Ga3AsSb2(11-20) surface (space group P3m1), 4.2 Å film by PBE+D3 -> computed direct gap E_g,dir 1.421 eV
PbBr2 (space group Cmce), sheet, 4 layers by HSE06@PBE -> computed direct gap E_g,dir 3.441 eV; vs expt.: bulk PbBr2 (Pnma): optical gap 3.93 eV (8 K, two-photon excitation spectroscopy)
GaS (space group R-3m), sheet, 1 layer by PBE0@PBE -> computed direct gap E_g,dir 4.167 eV; vs expt.: GaS (3-layer polytype, R-3m): band gap 2.55 eV (film, room-temperature photoluminescence)
ZnS, (110)-oriented film, about 10 Å thick by DFT-PBE -> computed direct gap E_g,dir 2.554 eV
tetragonal GaAgS2(110) surface, 8.2 Å film by HSE06@PBE -> computed direct gap E_g,dir 2.716 eV; vs expt.: bulk GaAgS2 (chalcopyrite, I-42d): band gap 2.55 eV
ZB GaAs(110) surface, 10.2 Å film by HSE06@PBE -> computed direct gap E_g,dir 1.697 eV; vs expt.: bulk GaAs (F-43m): band gap 1.42 eV (300 K, bulk)
AlInSbAs(11-20) surface (space group P3m1), 15.3 Å film by PBEsol0 -> computed direct gap E_g,dir 1.707 eV
Sb2OS2 (space group C2/m) by rev-vdW-DF2 -> computed direct gap E_g,dir 1.149 eV
β-GaN by PBE0@PBE -> computed direct gap E_g,dir 3.387 eV; vs expt.: band gap 3.3 eV (cubic)
PdLi2O2(010) surface (space group Immm), 3.8 Å film by DFT-PBEsol -> computed direct gap E_g,dir 1.616 eV
In2SeS (space group P3m1), sheet, 2 layers by DFT-HSE06 -> computed direct gap E_g,dir 2.079 eV
AlGaAs2(010) surface (space group Cm), 10.1 Å film by DFT (LDA) -> computed direct gap E_g,dir 1.167 eV
Ag3PS4 (space group Pmn2_1) by PBE0@PBE -> computed direct gap E_g,dir 3.012 eV; vs expt.: band gap 2.43 eV (powder, diffuse reflectance)
Y3LaO6(11-20) surface (space group P3m1), 3.7 Å film by HSE06+D3(BJ) -> computed direct gap E_g,dir 4.092 eV
Al3ScO6(10-10) surface (space group P-3m1), 10.9 Å film by DFT-PBE -> computed direct gap E_g,dir 3.139 eV
SnMg2SiN4(100) surface (space group I-4), 4.7 Å film by DFT-PBE -> computed direct gap E_g,dir 0.863 eV